We ran DFT (r2SCAN) on KSbB₂O₆ (Cc, no. 9) and found that its density is 3.75 g/cc, its decomposition energy ΔEd (compound minus competing phases) is -7 meV/atom and its E_coh per atom is 5.50 eV per atom.
We ran hybrid DFT (HSE06) on La₃SiO₂N₃ (Fmm2, no. 42) and found that its magnetic moment is 0.00 μB/atom.
We ran r2SCANh on TaCu₂KS₄ (Ama2, no. 40) and found that its volume is 23.8 Å³/atom.
We ran DFT (r2SCAN) on CsHSeO₄ (P2₁/c, no. 14) and found that its bulk modulus is 16 GPa.
When Ag₇Na₆ (R3̄m, no. 166) is calculated with DFT (r2SCAN), the orientationally averaged coefficient of linear thermal expansion αL at 300 K from fully quasiharmonic r²SCAN calculations is 33.6 10⁻⁶/K, the degree of cancellation of the positive thermal expansivity contribution by negative-γ phonon modes at T = 300 K (r2SCAN meta-GGA) is 0.00 %, the r²SCAN coefficient of thermal expansion along the direction of lowest expansion at 300 K is 22.4 10⁻⁶/K and the highest linear thermal expansivity over all directions at 300 K from r2SCAN is 38.4 10⁻⁶/K.
When Ba2NF (R-3m) is calculated with r2SCAN+rVV10, the E_form is -2.03 eV per atom.
When the (112) surface of Mn2FeAl (Imm2) is calculated with DFT (r2SCAN), the surface energy γ is 1.93 J/m².
We ran DFT (r2SCAN) on the (102) face of Pt₂MnTi (P4/mmm, no. 123) and found that its surface energy γ is 1.77 J/m².
When the (011̄2) face of Ti₄CuSe₈ (P3̄m1, no. 164) is calculated with DFT (PBEsol), the surface energy γ is 0.36 J/m².
We ran r2SCAN+rVV10 on TaTlS₃ (Pnma, no. 62) and found that its volume is 23.0 Å³/atom. Experimentally, it has a volume of 22.97 Å³/atom (diffraction).
We ran DFT (r2SCAN) on hexagonal Ta₂N (P3̄1m, no. 162) and found that its E_form is -1.03 eV per atom. In the lab, it shows a formation enthalpy of -270.7 kJ/mol (298.15 K, combustion bomb calorimetry).
We ran DFT (r2SCAN) on the (001) face of ordered Hf₀.₅Zr₁.₅Se₃ (C2/m, no. 12) and found that its electron work function is 3.27 eV.
We ran hybrid DFT (HSE06) on MgAu2SnS4 (P2) and found that its computed smallest valence-to-conduction band separation at the same k-point is 2.43 eV and its computed band gap including spin-orbit coupling is 2.14 eV.
We ran r2SCAN+U on CaMn2SnO6 (P42/n) and found that its E_form is -2.25 eV per atom.
When Bi₂O₆S (C2/c, no. 15) is calculated with the RPA on the bulk modulus (on r2SCAN's orbitals), the B_RPA is 110 GPa.
When Sc₂C₃N₆ (R3̄c, no. 167) is calculated with DFT (r2SCAN), the computed electronic band gap is 3.68 eV.
When HgMg₂Te₂Se (Cmc2₁, no. 36) is calculated with r2SCAN+rVV10, the computed smallest valence-to-conduction band separation at the same k-point is 1.76 eV.
We ran the RPA on formation and cohesion (on r2SCAN's orbitals) on SrOHCl (P6₃mc, no. 186) and found that its RPA cohesive energy is 4.22 eV per atom and its energy of formation from the elements within the RPA is -2.35 eV per atom.
We ran hybrid DFT (HSE06) on SnSr₂O₄ (Cmce, no. 64) and found that its computed electronic band gap is 4.61 eV. When SnSr2O4 (Cmce) is measured, the optical gap is 4.6 eV (roughly, at an unstated temperature, by optical absorption).
We ran DFT (r2SCAN) on the (112) face of AlZnPd₂La (P4/nmm, no. 129) and found that its electron work function is 3.64 eV.
When Mo₃Li₂S₄ (P1̄, no. 2) is calculated with DFT (r2SCAN), the E_form is -1.08 eV per atom.
When TiSe (Pnma) is calculated with r2SCAN+rVV10, the volume is 17.4 Å³/atom. Measurements on it find a volume of 17.56 Å³/atom (diffraction).
When Ni₂ScSi₂ (I4/mmm, no. 139) (temperature: 1600) is calculated with PET-MAD, by classical dynamics, the mean αL (300–1600 K) from uMLIP molecular dynamics is 14.2 10⁻⁶/K.
When gamma-CoV2O6 (P-1) is calculated with hybrid DFT (HSE06), the computed electronic band gap is 2.92 eV.